{"formula": "natisite-type Na₂TiGeO₅", "case": "Ga substitutional on Ge, 1 out of 4", "xc": "DFT (r2SCAN)", "length of lattice vector a [angstrom]": 6.669, "unit-cell edge length c [angstrom]": 5.153, "average nearest-neighbor distance at the 4-coordinate dopant site [angstrom]": 1.832, "volume change per atom [%]": 1.077}
{"formula": "Ag1 Ca2 Cu3 Sn4", "sg": "C222", "xc": "DFT (r2SCAN)", "length of lattice vector a [angstrom]": 6.218, "cell length b [angstrom]": 6.240, "unit-cell edge length c [angstrom]": 11.21}
{"formula": "As1 Hf4 Ir1", "sg": "P4/mcc", "xc": "DFT (r2SCAN)", "length of lattice vector a [angstrom]": 6.476, "unit-cell edge length c [angstrom]": 5.572, "crystallographic density D_x [g cm⁻³]": 13.95, "mean nearest-neighbor separation [angstrom]": 2.767, "shortest interatomic distance [angstrom]": 2.763}
{"formula": "Cl5 Cs2 Sc1", "sg": "P4/mmm", "xc": "DFT (r2SCAN)", "length of lattice vector a [angstrom]": 7.498, "unit-cell edge length c [angstrom]": 5.047}
{"formula": "Ga7 Te10", "sg": "R32", "case": "Pb substitutional on Te (site 1 of 5), 1 out of 20", "xc": "DFT-PBEsol", "length of lattice vector a [angstrom]": 14.38, "unit-cell edge length c [angstrom]": 17.51, "average nearest-neighbor distance at the 3-coordinate dopant site [angstrom]": 2.704, "volume change per atom [%]": -0.114}
{"formula": "Ta2W2Mo", "sg": "R-3m", "xc": "DFT (r2SCAN)", "length of lattice vector a [angstrom]": 4.551, "unit-cell edge length c [angstrom]": 13.81}
{"formula": "Cl6 Fr2 Na1 Tl1", "sg": "Fm3̄m", "xc": "hybrid DFT (HSE06)", "length of lattice vector a [angstrom]": 10.84}
{"formula": "CrMnPd6", "sg": "P4/mmm", "case": "Sb substituting for Cr, 1 in 4", "xc": "DFT (r2SCAN)", "length of lattice vector a [angstrom]": 3.915, "unit-cell edge length c [angstrom]": 7.815, "average nearest-neighbor distance at the 12-coordinate dopant site [angstrom]": 2.789, "volume change per atom [%]": 1.256}
{"formula": "Au5 Mn1 Y3", "sg": "R3̄", "xc": "DFT-PBEsol", "length of lattice vector a [angstrom]": 8.405, "unit-cell edge length c [angstrom]": 17.97, "experiment": "a = 8.49, c = 18.144 Å (293 K, diffraction)"}
{"formula": "Ge3 Sn2", "sg": "Cm", "case": "As substitutional on Sn (site 1 of 4), 1 out of 12", "xc": "DFT (r2SCAN)", "length of lattice vector a [angstrom]": 7.391, "cell length b [angstrom]": 4.260, "unit-cell edge length c [angstrom]": 17.63, "average nearest-neighbor distance at the 4-coordinate dopant site [angstrom]": 2.600, "volume change per atom [%]": -0.473}
{"formula": "Ga1 Ru3 Sc4", "sg": "R3̄m", "xc": "DFT (r2SCAN)", "length of lattice vector a [angstrom]": 4.560, "unit-cell edge length c [angstrom]": 22.35, "crystallographic density D_x [g cm⁻³]": 6.840, "mean nearest-neighbor separation [angstrom]": 2.744, "shortest interatomic distance [angstrom]": 2.697}
{"formula": "Hf1 Ir1 Rh1 Sn1", "sg": "I4̄m2", "case": "Fe substitutional on Ir, 20% Fe-doped", "xc": "DFT (r2SCAN)", "length of lattice vector a [angstrom]": 4.234, "unit-cell edge length c [angstrom]": 7.405, "average nearest-neighbor distance at the 12-coordinate dopant site [angstrom]": 2.844, "volume change per atom [%]": -1.155}
{"formula": "Mg1 Rh1 Zn1", "sg": "I4/mmm", "xc": "DFT (r2SCAN)", "length of lattice vector a [angstrom]": 3.748, "unit-cell edge length c [angstrom]": 13.61, "crystallographic density D_x [g cm⁻³]": 6.689, "mean nearest-neighbor separation [angstrom]": 2.583, "shortest interatomic distance [angstrom]": 2.536}
{"formula": "Ca1 Cu4 Ni1", "sg": "P6̄m2", "case": "Mg substitutional on Ca, 16.7% Mg-doped", "xc": "DFT (r2SCAN)", "length of lattice vector a [angstrom]": 4.976, "unit-cell edge length c [angstrom]": 3.965, "average nearest-neighbor distance at the 18-coordinate dopant site [angstrom]": 3.032, "volume change per atom [%]": -1.171}
{"formula": "Ir1 Nb1", "sg": "P4/mmm", "xc": "DFT (r2SCAN)", "length of lattice vector a [angstrom]": 2.862, "unit-cell edge length c [angstrom]": 3.869, "experiment": "a = 2.848, c = 3.863 Å (diffraction)"}
{"formula": "Ca1 Li1 Si2", "sg": "Pnma", "xc": "DFT (r2SCAN)", "length of lattice vector a [angstrom]": 7.953, "cell length b [angstrom]": 3.799, "unit-cell edge length c [angstrom]": 10.65, "experiment": "a = 7.98, b = 3.8, c = 10.69 Å (diffraction, on the paper's own axes)"}
{"formula": "Ru1 Zn2 Zr3", "sg": "P3̄m1", "xc": "DFT (r2SCAN)", "length of lattice vector a [angstrom]": 4.648, "unit-cell edge length c [angstrom]": 5.780, "crystallographic density D_x [g cm⁻³]": 7.762, "mean nearest-neighbor separation [angstrom]": 2.844, "shortest interatomic distance [angstrom]": 2.837}
{"formula": "Ba4 In2 O1", "sg": "P2₁/m", "case": "N substitutional on O, 1 out of 4", "xc": "DFT (r2SCAN)", "length of lattice vector a [angstrom]": 8.492, "cell length b [angstrom]": 7.526, "unit-cell edge length c [angstrom]": 9.251, "average nearest-neighbor distance at the 4-coordinate dopant site [angstrom]": 2.470, "volume change per atom [%]": 0.345}
{"formula": "HoH3O3", "sg": "P63/m", "xc": "DFT-PBEsol", "length of lattice vector a [angstrom]": 6.234, "unit-cell edge length c [angstrom]": 3.481, "crystallographic density D_x [g cm⁻³]": 6.121, "mean nearest-neighbor separation [angstrom]": 1.179, "shortest interatomic distance [angstrom]": 0.976, "experiment": "a = 6.266, c = 3.553 Å, density 6.02 g/cm³"}
{"formula": "Cu2CdSnSe3Te", "sg": "P1", "case": "Nb substituting for Sn, 1 in 5", "xc": "DFT (r2SCAN)", "length of lattice vector a [angstrom]": 5.950, "cell length b [angstrom]": 5.951, "unit-cell edge length c [angstrom]": 7.154, "average nearest-neighbor distance at the 4-coordinate dopant site [angstrom]": 2.534, "volume change per atom [%]": -0.636}
{"formula": "Al1 In8", "sg": "I4/mmm", "xc": "DFT (r2SCAN)", "length of lattice vector a [angstrom]": 10.15, "unit-cell edge length c [angstrom]": 4.411, "crystallographic density D_x [g cm⁻³]": 6.904, "mean nearest-neighbor separation [angstrom]": 3.207, "shortest interatomic distance [angstrom]": 3.189}
{"formula": "BaCrO4", "sg": "Cmcm", "xc": "hybrid DFT (HSE06)", "length of lattice vector a [angstrom]": 7.834, "cell length b [angstrom]": 6.920, "unit-cell edge length c [angstrom]": 7.991, "crystallographic density D_x [g cm⁻³]": 3.884, "mean nearest-neighbor separation [angstrom]": 1.810, "shortest interatomic distance [angstrom]": 1.630, "experiment": "BaCrO4 (hashemite, Pnma): density 4.5 g/cm³"}
{"formula": "Ni1 Si3 Zr2", "sg": "Fmmm", "case": "Sc substitutional on Zr (next to 2 Ni and 10 Si), 1 out of 8", "xc": "DFT (r2SCAN)", "length of lattice vector a [angstrom]": 7.419, "cell length b [angstrom]": 7.705, "unit-cell edge length c [angstrom]": 13.33, "average nearest-neighbor distance at the 12-coordinate dopant site [angstrom]": 2.913, "volume change per atom [%]": 0.292}
{"formula": "Fe4 Mn1 Ni15", "sg": "P4/mmm", "xc": "DFT (r2SCAN)", "length of lattice vector a [angstrom]": 3.524, "unit-cell edge length c [angstrom]": 17.57}
{"formula": "A-Gd₂O₃", "case": "Na substitutional on Gd, 8.33% Na-doped", "xc": "DFT-PBEsol", "length of lattice vector a [angstrom]": 3.710, "unit-cell edge length c [angstrom]": 5.793, "average nearest-neighbor distance at the 7-coordinate dopant site [angstrom]": 2.542, "volume change per atom [%]": -0.329}
{"formula": "Al1 Ga4 Ir1", "sg": "I4/mcm", "xc": "DFT (r2SCAN)", "length of lattice vector a [angstrom]": 6.437, "unit-cell edge length c [angstrom]": 9.609, "crystallographic density D_x [g cm⁻³]": 8.311, "mean nearest-neighbor separation [angstrom]": 2.577, "avg. distance from Ir to its 10 NNs [angstrom]": 2.612}
{"formula": "Ba5 Bi2 P1", "sg": "P1̄", "case": "Ge substitutional on Bi, 1 out of 8", "xc": "DFT (r2SCAN)", "length of lattice vector a [angstrom]": 8.192, "cell length b [angstrom]": 9.121, "unit-cell edge length c [angstrom]": 10.36, "average nearest-neighbor distance at the 8-coordinate dopant site [angstrom]": 3.578, "volume change per atom [%]": -1.045}
{"formula": "Hf2Zr2C3O", "sg": "R-3m", "case": "N substituting for O, 1 in 4", "xc": "DFT (r2SCAN)", "length of lattice vector a [angstrom]": 3.294, "unit-cell edge length c [angstrom]": 32.13, "average nearest-neighbor distance at the 6-coordinate dopant site [angstrom]": 2.351, "volume change per atom [%]": -0.087}
{"formula": "Rh4PdAl5", "sg": "P4/mmm", "xc": "DFT (r2SCAN)", "length of lattice vector a [angstrom]": 2.952, "unit-cell edge length c [angstrom]": 15.41}
{"formula": "RbAuZnS2", "sg": "C2/m", "case": "As substituting for S, 1 in 12", "xc": "DFT (r2SCAN)", "length of lattice vector a [angstrom]": 5.900, "cell length b [angstrom]": 13.26, "unit-cell edge length c [angstrom]": 6.440, "average nearest-neighbor distance at the 3-coordinate dopant site [angstrom]": 2.446, "volume change per atom [%]": -0.186}
{"formula": "Sc2TaNbO8", "sg": "C2", "xc": "hybrid DFT (HSE06)", "length of lattice vector a [angstrom]": 6.768, "cell length b [angstrom]": 10.59, "unit-cell edge length c [angstrom]": 4.923}
{"formula": "Cu2 Rb2 Te4 Ti1", "sg": "C222", "case": "Se substitutional on Te, 1 out of 16", "xc": "hybrid DFT (HSE06)", "length of lattice vector a [angstrom]": 6.186, "cell length b [angstrom]": 14.74, "unit-cell edge length c [angstrom]": 6.181, "average nearest-neighbor distance at the 3-coordinate dopant site [angstrom]": 2.461, "volume change per atom [%]": -0.900}